First-principles data

The (10-11) surface of KSbO3 [R-3] (18.2 Å film) was studied in r²SCAN+D3(BJ), where its ionization energy equals 5.0 eV. CoNi4Al2Si3 [Amm2] was studied in PBEsol, where its density equals 6.489 g/cm³, its mean distance to the nearest neighbour equals 2.394 Å, its lattice constant a equals 2.811 Å, its lattice constant b equals 3.973 Å, its lattice constant c equals 19.79 Å and its mean distance from Al to its 8 nearest neighbours equals 2.459 Å. Within r2SCAN, the (100) surface of NaHS [P21/m] (11.3 Å film) is found to have an ionization energy of 5.2 eV. A neutral Li interstitial defect in 2H-carborundum [P6$_{3}$mc] (36-atom simulation cell) was studied in PBE+D3(BJ) (remark: doubtful), where its net spin moment of the cell equals 0.001 μB and its largest spin moment on one atom equals 0.000 μB. Within MACE-MPA-0 (machine-learned potential), hexagonal Sc$_{6}$FeSb$_{2}$ [P$\bar{6}$2m] is found to have a volume of 22 Å³/atom. In the lab, it shows a volume of 21.81 Å³/atom (diffraction). Within PBE, the (100) surface of Ca2CuO2Cl2 [I4/mmm] (3.8 Å film) is found to have a surface energy of 0.7 J/m2. Within PBE, a (001)-oriented surface of CrB-type calcium monosilicide (film 9.7 angstroms in thickness) is found to have a mean distance to the nearest neighbour of 2.751 Å, a distance between the film's outermost nuclei of 8.249 Å and a shortest distance between two atoms of 2.380 Å. Within r²SCAN0, Cs2PtCl6 [Fm-3m] is found to have a computed widest gap near the Fermi level of 4.467 eV and a computed gap between filled and empty levels of 4.467 eV. Measurements on it find an optical gap of 2.16 eV (powder).